Computed values

Crystal  Symmetry  System  Method  Remark  Result  experiment
ulexite (NaCaB$_{5}$O$_{6}$(OH)$_{6}$·5H$_{2}$O)  -  -  vdW-DF3-opt2  -  isotropic shear modulus 20.5 GPa; isotropic Young's modulus 53.1 GPa; isotropic Poisson's ratio 0.294; elastic constant C11 86.1 GPa; elastic constant C12 21.0 GPa; elastic constant C13 23.7 GPa  -
marcasite-type RuAs$_{2}$  -  -  vdW-DF-cx  -  calculated least direct gap 0.80 eV  -
rhombohedral MnBi$_{2}$Te$_{4}$  R-3m, No. 166  -  PBE+D3  D3 may have made this false; without LO-TO splitting  top optical phonon 151 cm-1  -
Cu3Au-type Pt$_{3}$Sc  -  -  GGA-PBE  -  energy of formation -1.0 eV/atom  formation enthalpy = -380 kJ/mol
cubic perovskite IrBaO$_{3}$  -  -  r²SCAN  -  lattice constant a 4.026 Å  a = 4.101 Å (diffraction)
half-Heusler TiCoSb  F-43m  -  r²SCAN+rVV10  -  net moment 0.0 μB/atom  -
columbite Nb$_{2}$MgO$_{6}$  -  -  HSE06+D3  -  static permittivity 20  static permittivity = 21 (ceramic, 298 K)
orthorhombic CdSb  Pbca, No. 61  at the r2SCAN+rVV10 geometry  HISS  -  calculated least direct gap 1.04 eV  -
monoclinic KOH  P2$_{1}$/c, No. 14  -  GGA-PBEsol  -  energy of formation -1.4 eV/atom  KOH (crII): formation enthalpy = -424.58 kJ/mol (298.15 K)
monoclinic ZnBa$_{2}$Si$_{2}$O$_{7}$  C2/c, No. 15  -  r²SCANh  -  volume 15 Å³/atom  volume = 14.81 Å³/atom (293 K, diffraction)
lillianite (Bi$_{2}$Pb$_{3}$S$_{6}$)  -  -  HSEsol  -  lattice constant a 4.058 Å; lattice constant b 13.316 Å; lattice constant c 20.535 Å  a = 4.09, b = 13.58, c = 20.51 Å (diffraction, on the paper's own axes)
C49 ZrSi$_{2}$  -  -  r²SCAN+D4  -  bulk modulus 133 GPa  -